Simulation summary

Measurements on CrB2 (P6/mmm) find a volume of 7.82 Å³/atom (diffraction). CrB$_2$ (R$\bar{3}$m) was studied in r2SCAN-L, where its volume equals 8 A^3/atom.

ScNi$_2$Si$_2$ (I4/mmm) was studied in PBEsol+SOC, where its DOS within ~0.4 eV of E$_F$ equals 0.656 states/eV per atom.

Within rSCAN, Pd$_5$Sn (R32) is found to have a formation enthalpy of -0.3 eV/atom.

Within HSE06 hybrid DFT, CdLaYAl (F$\bar{4}$3m) is found to have a second-order elastic constant C$_{44}$ of 51.75 GPa, a Poisson's ratio (Voigt–Reuss–Hill average) of 0.247, a longitudinal sound velocity v$_l$ (polycrystalline) of 4.264 km/s, a transverse sound velocity v$_t$ of the polycrystalline aggregate of 2.472 km/s and a Θ$_D$ (elastic) of 271.7 K.

CsMg$_4$P$_3$ (P4/mmm) was studied in DFT (PBEsol), where its harmonic mean of the directional hole effective masses equals 1.245 m_0, its isotropic shear modulus μ (Hill approximation) equals 21.64 GPa, its E$_{Hill}$ equals 52.77 GPa, its second-order elastic constant C$_{11}$ equals 88.80 GPa and its second-order elastic constant C$_{12}$ equals 15.30 GPa.

Within SevenNet-0 (machine-learned potential), Sc3VRu4 (P4/mmm) (remark: without LO-TO splitting) is found to have a top zone-centre optical mode of 313 1/cm.

Ga$_5$As$_3$Sb$_2$ (R3m) was studied in r2SCAN meta-GGA, where its formation enthalpy equals -0.3 eV/atom.

Al$_2$P (P$\bar{3}$m1) was studied in DFT-LDA, where its volume equals 16 A^3/atom.

HfTi2InC (P4/mmm) was studied in r2SCAN meta-GGA (remark: without LO-TO splitting), where its top zone-centre optical mode equals 617 1/cm.

SrYZn (I4/mmm) was studied in BEEF-vdW, where its DOS within ~0.2 eV of E$_F$ equals 1.599 states/eV per atom.

Within DFT (PBEsol), GaAl$_4$As$_5$ (I$\bar{4}$) is found to have a bulk elastic modulus of 72 GPa.

CaGaAlSe2S2 (P21) was studied in r2SCAN meta-GGA, where its lattice parameter a equals 6.971 angstrom, its b equals 7.647 angstrom, its cell length c equals 6.976 angstrom, its density equals 3.473 g/cm^3, its average distance from each atom to its closest neighbor equals 2.378 angstrom and its interaxial angle β in the conventional cell equals 112.7 degrees.